First-principles data

PET-OMat (a learned potential that was trained on PBE), at its own relaxed structure and not DFT's predicts that long-period superstructure ε-Cu$_{3}$Sn has a volume per atom of 14.5 Å^3/atom. As measured, Cu3Sn (Cmcm) has a volume of 14.29 Å³/atom (293 K, diffraction).

optB88-vdW gives rock-salt lithium bromide in Fm$\bar{3}$m a volume per atom of 20.5 Å^3/atom. In the lab, LiBr (Fm-3m) shows a volume of 20.81 Å³/atom (diffraction).